Computed values

gas-phase dissociation SbH2(tBu) → SbH2 + tBu
functional: ωB97M-V//ωB97X-D3(BJ)
remark: not checked against measurements
bond dissociation energy at 0 K: 2.04 eV

polar orthorhombic (Pca21) Hf0.5Zr0.5O2 with Y on 3.12% of the cation sites and Ta on 3.12% of the cation sites, stress-free, one quasi-random Hf15Zr15YTaO64 cell, uniform polarization reversal with the polar and spacer layers swapping roles
functional: r2SCAN
remark: the same calculation in r2SCAN+rVV10 missed its lab check; another path to the same state is lower; real films switch at far lower fields
intrinsic coercive field from the path's steepest slope (forward): 11.8 MV/cm
intrinsic coercive field from the path's steepest slope (backward): 12.7 MV/cm

gaseous PBr⁻, anion of: phosphorus monobromide
functional: ωB97M-V//ωB97X-D3(BJ)
ground-state spin multiplicity: 2

1 ML pseudomorphic Ir/Ru(0001)
functional: r²SCAN+rVV10
remark: the added element's arrangement is assumed
work function: 5.51 eV

amorphous Al2O3 with 7.2 OH per nm², reaction AlMe3 → AlMe2* + Me* (AlMe3 = trimethylaluminium) at a full inhibitor layer of aniline (bound by aniline + OH* → C6H6N* + H2O; 4.5 per nm²), less one molecule per cell,, 1.11 nm² cell
functional: ωB97M-V//r²SCAN+rVV10
remark: not checked against measurements; one patch of a glass that a learned potential made; the slab has a lower form
transition-state energy (relative to the separated reactants): -0.72 eV
activation barrier (from the adsorbed state): 0.38 eV
shift of the transition-state energy by the inhibitor (inhibited less uninhibited surface, each at its best site): 0.56 eV
reaction energy (from the separated reactants to the adsorbed products): -1.44 eV

CHCHCHC(CH)CHC adsorbed on Rh(111) with an I precoverage of 3.0 nm⁻², in-plane cell area 1.01 nm²
functional: rev-vdW-DF2
remark: this method missed its lab check on clean surfaces
formation energy (against CH4(g) and H2(g)): 7.38 eV
change in adsorption energy from the clean surface (positive if weaker): 0.78 eV

CoSi2 (space group Fm-3m), randomly placed C atoms on Si sites, 5.8 per 100 lattice sites, or 9% of the Si sites, atoms at rest, averaged over directions
functional: r²SCAN + Kubo-Greenwood on PBEsol geometries
remark: not checked against measurements; many defects may have changed form on relaxing; not fully relaxed
residual resistivity: 194 μΩ cm
residual resistivity per defect concentration: 33 μΩ cm per % of sites

process InHCl(g) + e⁻ → InH(g) + Cl⁺(g) + 2e⁻
functional: B2GP-PLYP-D3(BJ)//ωB97X-D3(BJ)
remark: not checked against measurements
thermochemical threshold energy at 0 K: 15.54 eV

vacuum-separated Hf$_{0.5}$Zr$_{0.5}$O$_{2}$ (101) slab containing 6 cation planes and constructed from the tetragonal structure (space group P42/nmc), indices defined for lattice constants 3.6, 3.6, 5.2 Å, hafnium and zirconium occupying alternate planes, nothing adsorbed
functional: LDA on r²SCAN+rVV10 geometries
remark: not checked against measurements
surface energy (mean of both faces): 1.44 J/m2
energy relative to the bulk monoclinic (P21/c) phase: 423.0 meV per cation
energy of the crystal that it was cut from relative to the bulk monoclinic (P21/c) phase: 84.7 meV per cation
magnitude of the difference between its faces' vacuum levels: 0.01 eV

silicon-rich hydrogenated amorphous silicon nitride (SiN:H) with 13% H (modelled as Si52N56H16), reaction Si-H + HF → Si-F + H2 of one molecule with one Si-H bond, at one 1.48 Å bond picked as typical, with the attacked Si bonded to 1 H, 2 N and 1 Si, and the leaving H to 1 Si
functional: PBE0-D3(BJ) on r²SCAN+rVV10 geometries
remark: the same calculation in r2SCAN+rVV10 missed its lab check on reaction energies; the glass is a bond-switching model
reaction energy (from the free gas and the empty glass, with the by-product removed to the gas, negative if favourable): -1.11 eV

vacuum-separated ZrO$_{2}$ (101) slab containing 5 cation planes and constructed from the tetragonal structure (space group P42/nmc), Miller indices referred to a 3.6 × 3.6 × 5.2 Å cell, under +1.5% biaxial strain, clean surfaces
functional: r²SCAN+rVV10
remark: not checked against measurements; it may have no barrier to the lower form; only metastable
surface energy (mean of both faces, relative to the equally strained crystal): 1.54 J/m2
energy relative to the bulk monoclinic (P21/c) phase without strain: 520.8 meV per cation
energy above the lowest structure found for this film: 4 meV per cation
magnitude of the difference between its faces' vacuum levels: 0.01 eV

amorphous InGaZnO$_{4}$ (a-InGaZnO$_{4}$), In atom (bonded to 6 O; 3.67 Å from the defect) at an O vacancy (charge 0; the missing O was bonded to 1 In, 1 Ga and 2 Zn; nearest metals In at 1.7 Å, Zn at 1.9 Å, Zn at 2.1 Å, Ga at 2.6 Å and In at 3.3 Å)
functional: HSE06 on r²SCAN geometries
remark: such values missed their lab check, which had only other elements; a learned potential made the glass
quadrupole coupling C_Q of ¹¹⁵In: 222 MHz

gas-phase reaction InH2(OSiMe3) → InH + SiMe3(OH)
functional: PBE0-D3(BJ)
magnitude of the transition state's imaginary frequency: 1360 cm-1
In-H distance in the transition state (breaking bond): 1.758 Å
In-O distance in the transition state (breaking bond): 2.187 Å
O-H distance in the transition state (forming bond): 1.491 Å

the aqueous cleavage of the Ge-Cl bond of Ge(OH)3-Cl by HF with H3O⁺, 3 further explicit waters, etchant at 1 mol/L, its parts already together, associative path
functional: ωB97M-V/C-PCM//B3LYP-D4
remark: this method missed its lab check
Gibbs energy barrier at 25 °C (largest rise from the reactants or any minimum reached first): 61.9 kJ/mol
log10 of the Eyring rate per bond in s⁻¹ (25 °C, 1 mol/L of preassociated etchant): 2.0

single W atom on free-standing monolayer 1H-MoSe$_{2}$ with a V_MoSe3 vacancy complex (one Mo and three neighbouring Se, cut from the upper face), adsorbed from above
functional: r²SCAN+rVV10
remark: this method missed its lab check
height above the sheet's mid-plane: 0.16 Å

gaseous SiCl2(NMe2)2, name: dichlorobis(dimethylamino)silane
functional: ωB97M-V without VV10//ωB97X-D3(BJ)
dipole moment: 2.52 D

aqueous cleavage of the Si-Si bond of SiH-Si across the dimer of a nine-atom cage cut from Si(100) and capped with H (a cluster model of silicon) by water, direct pathway with no adduct intermediate, in pure water, 3 extra water molecules treated explicitly
functional: ωB97M-V/SMD//B3LYP-D4
remark: this method missed its lab check
gas-phase electronic part of the Gibbs energy barrier at 25 °C: 106.2 kJ/mol
continuum solvation part of the Gibbs energy barrier at 25 °C: -43.7 kJ/mol
zero-point part of the Gibbs energy barrier at 25 °C: -7.3 kJ/mol
thermal enthalpy part of the Gibbs energy barrier at 25 °C: 2.5 kJ/mol
entropic (-TΔS) part of the Gibbs energy barrier at 25 °C: 39.1 kJ/mol

Cu (space group #225), silicon at a substitutional copper site at the extrinsic stacking fault on the (111) plane
functional: PBEsol on r²SCAN geometries
remark: not checked against measurements
segregation energy (on the site nearest the fault plane, negative if bound): -0.098 eV

a free-standing (001) film of 4 cation layers cut from polar orthorhombic (Pca21) HfO2, polar axis c, with 1 × (F⁻ added on the positive face and O replaced by F on the negative face) per 26 Å² cell
functional: PBEsol on r²SCAN+rVV10 geometries
remark: not checked against measurements; rough, as the bare film leaves this phase
energy change from the bare film (per pair of charges put on the faces, taking up HF and giving off H2O, negative if favorable): -1.738 eV

amorphous Ga2O3, O atom (bonded to 4 Ga at 1.94 to 2.13 Å), defect-free, quenched sample 4
functional: r²SCAN with semicore states
remark: such values missed their lab check; a learned potential made the glass
quadrupole coupling C_Q of ¹⁷O: -3.08 MHz

gaseous WCl(OH)⁺, quartet, cation of: chloro(hydroxo)tungsten
functional: ωB97X-D3(BJ)
zero-point energy: 0.398 eV

wurtzite GaN with Ca on 6.25% of the cation sites and compensating vacancies on 2.08% of the N sites, stress-free, one quasi-random Ga45Ca3N47 cell, uniform polarization reversal through the layered hexagonal structure
functional: PBEsol
remark: the same calculation in r2SCAN+rVV10 missed its lab check; real films switch at far lower fields
intrinsic coercive field from the path's steepest slope (forward): 38.5 MV/cm
intrinsic coercive field from the path's steepest slope (backward): 38.5 MV/cm

OH-terminated α-cristobalite SiO$_{2}$(101) with 4.9 single Si-OH groups per nm², band of the rock of SiH2 bonded to I and O (mixed with the twist of SiH2 bonded to I and O; skeletal bend at SiH2 bonded to I and O; one mode per cell) at the reacting site after the step O-H* + SiH2I2 → O-SiH2I* + HI, in-plane cell area of 1.6 nm²
functional: PBEsol
remark: not checked against measurements; the product may have lower forms; rough, from few k-points
infrared intensity (per cell, summed over both in-plane directions): 18 km/mol

Si$_{0.5}$Ge$_{0.5}$(100)(2×1) with two H per dimer (one on each atom), etch step (*Si)2SiH2 + H(g) → (*Si)SiH3 + *Si• (H• breaking the Si-Si back bond; once the site has reacted with 1 H2), at a site with one Si that starts bonded to H at 1.49, H at 1.49, Si at 2.35 and Si at 2.35 Å, whose 2.35 Å bond breaks, 1.22 nm² cell
functional: r²SCAN+rVV10
remark: one random arrangement of the alloy
zero-point correction to the reaction energy (from the separated reactants to the product): 0.19 eV

Si(111), with one F on each top Si atom, etch step (*Si)SiF3 → *SiF + SiF2(g) (SiF2 leaving; once the site has reacted with 2 F2), 1.15 nm² cell
functional: r²SCAN+rVV10
remark: not checked against measurements; an adsorbed atom starts beneath the surface
reaction energy (to the adsorbed products, before desorption): 1.61 eV

gaseous MoHCl3, name: trichlorohydridomolybdenum
functional: ωB97M-V//ωB97X-D3(BJ)
Mo 4d share of the extra electron's orbital in the relaxed anion: 67 %
Cl 3p share of the extra electron's orbital in the relaxed anion: 28 %
root-mean-square radius of the extra electron's orbital in the relaxed anion: 1.7 Å

single Al vacancy on CuAl(20$\bar{1}$) (C2/m structure, Al/Cu termination), most stable displacive 1×1 reconstruction found, indexed in the β = 125° cell
functional: r2SCAN
remark: not checked against measurements; its lowest form is Cu vacancy plus Cu on Al's site; this form of the face wouldn't be stable in equilibrium
Vineyard attempt frequency (across [0-10]): 160 THz
magnitude of the saddle's imaginary frequency (across [0-10]): 1.6 THz

3C-CSi (space group #216), N$_\text{C}$-v$_\text{Si}$, 3C polytype, charge 0, spin 3/2, about C3v symmetry, nucleus: Si with 4 C at 1.88 to 1.89 Å, 4.6 Å from the atom with the most spin, mean of 3 alike
functional: r²SCAN on HSE06 geometries
remark: a state with opposed spins is lower; not HSE06's ground state; the isotropic part lacks core polarization
isotropic ²⁹Si hyperfine coupling a: -2.32 MHz
axial ²⁹Si hyperfine coupling b (A∥ = a + 2b): -0.49 MHz

HfO$_{2}$/SiO$_{2}$ (IL)/Si(110), O atom (bonded to 2 Si at 1.61 to 1.62 Å with an angle of 120°; 2.4 Å into the amorphous SiO2 from the Si/SiO2 interface at the channel's upper face) in a stack
functional: PBEsol ΔSCF on HSE06 geometries
remark: atoms' shifts narrowly missed their lab check; one small model of the interface
core-level O 1s binding-energy shift (relative to the mean line inside the amorphous SiO2 on the channel's upper face): 0.07 eV
initial-state part of the O 1s shift (relative to the mean line inside the amorphous SiO2 on the channel's upper face): 0.02 eV
final-state (screening) part of the O 1s shift (relative to the mean line inside the amorphous SiO2 on the channel's upper face): 0.05 eV

gaseous SiMe3(OH), name: hydroxytrimethylsilane
functional: ωB97M-V//ωB97X-D3(BJ)
C 2p share of the orbital emptied by vertical ionization: 54 %
O 2p share of the orbital emptied by vertical ionization: 27 %
Si 3p share of the orbital emptied by vertical ionization: 7 %
H 1s share of the orbital emptied by vertical ionization: 6 %
root-mean-square radius of the orbital emptied by vertical ionization: 1.9 Å

oxygen vacancy with 2 incorporated hydrogen atoms near the interface of amorphous Al$_{2}$O$_{3}$ on amorphous InGaZnO$_{4}$, a-Al$_{2}$O$_{3}$ side of interface 2, d = 2.0 Å
functional: HSE06
remark: one site in one model; a lower structure may be missing; not checked against measurements
binding energy (positive if bound) relative to 2 free H atoms (charge +2 before and after): 4.76 eV

zinc-blende CdTe (space group F-43m)
functional: r²SCAN + Boltzmann transport (3- and 4-phonon and isotope scattering)
remark: well above measurements, though those samples conduct poorly
lattice thermal conductivity at 200 K: 10.2 W/(m K)
lattice thermal conductivity at 300 K: 6.11 W/(m K)
lattice thermal conductivity at 400 K: 4.22 W/(m K)
lattice thermal conductivity at 600 K: 2.44 W/(m K)
experimental value: thermal conductivity 7.5 W/(m K) (300 K)